Simulation summary

Measurements on AlRh (Pm-3m) find a formation enthalpy of -212.7 kJ/mol (powder, direct synthesis calorimetry). RPA@r²SCAN predicts that AlRh (I41/amd) has a formation energy of -0.7 eV per atom.
PET-OMAD-S+D3(BJ) (machine-learned potential) predicts that Al3BN2P2 (P-4m2) (at 4 GPa) has a mean lattice thermal conductivity at 300 K of 112.7 W/(m K), a lattice thermal conductivity across the c axis at 300 K of 127.9 W/(m K), a lattice thermal conductivity along the c axis at 300 K of 82.41 W/(m K) and a mean lattice thermal conductivity at 300 K with a single isotope of each element of 113.7 W/(m K).
Experiment gives Nb3Si (Pm-3n) a = 5.091 Å (X-ray diffraction). Experiment gives Nb3Si (Ti3P type, P42/n) a density of 7.53 g/cm³. r²SCAN gives A15 Nb3Si (Pm-3n) a density of 7.689 g/cm³, a mean distance to the nearest neighbour of 2.624 Å, a lattice constant a of 5.098 Å and a mean distance from the Nb site to its 14 nearest neighbours of 2.962 Å.
GGA-PBEsol gives FeRu3Cu2Al6 (I4mm) a volume of 13 Å³ per atom.